1. In2SeS2 (space group I41md): r2SCAN and r2SCAN+rVV10 optical dielectric constant 4.79, vibrational part of the static dielectric constant 2.87, RI 2.19, birefringence 0.056, electronic zero-frequency reflectivity R(0) 0.139, optical polarizability 20.1 Å³ per formula unit
2. 3R-MoS₂ (space group R3m, No. 160), positive charge carriers (holes): PBEsol on HSE06 bands (remark: The mobility isn't shown to be converged with the carriers' mesh of wavevectors) m*_cond ∥ a at T = 300 K 0.66 mₑ, conductivity effective mass along the c axis at 300 K 0.83 mₑ
3. Ca2Ga2O2Se3 (space group P-3m1), at 300 K: r2SCAN+rVV10 lattice thermal conductivity κL of an individual 100 nm crystallite along the a axis 6.8 W/m·K, single-grain lattice thermal conductivity κl (b axis, 100 nm grain) 6.8 W/m·K, κL ∥ c (within one 100 nm grain) 0.53 W/m·K
4. Sr₃Te₂S (space group I4/mmm, No. 139), for T = 300 K: r2SCAN+rVV10 frequency below which phonons contribute 50% of κL 44 cm-1, frequency below which phonons contribute 90% of κL 102 cm-1
5. low-temperature covellite (CuS): r2SCAN meta-GGA average volume per atom 17 Å³/atom; vs experiment: volume 16.71 Å³/atom (8 K, diffraction)
6. Dy2Ru2O7 (space group Fd-3m): r2SCAN meta-GGA (remark: may be too low, without LO-TO splitting) phonon cut-off frequency ν_max 715 cm-1
7. Lu₂ZrO₅ (space group Cmcm, No. 63), for T = 300 K: r2SCAN meta-GGA phonon frequency at 50% of cumulative κ_lat (grain size 100 nm) 78 cm-1, phonon frequency at 90% of cumulative κ_lat (grain size 100 nm) 259 cm-1
8. ZrTiS₆ (space group Pm, No. 6): r2SCAN+rVV10 and r2SCAN single-crystal elastic constant C46 1.1 GPa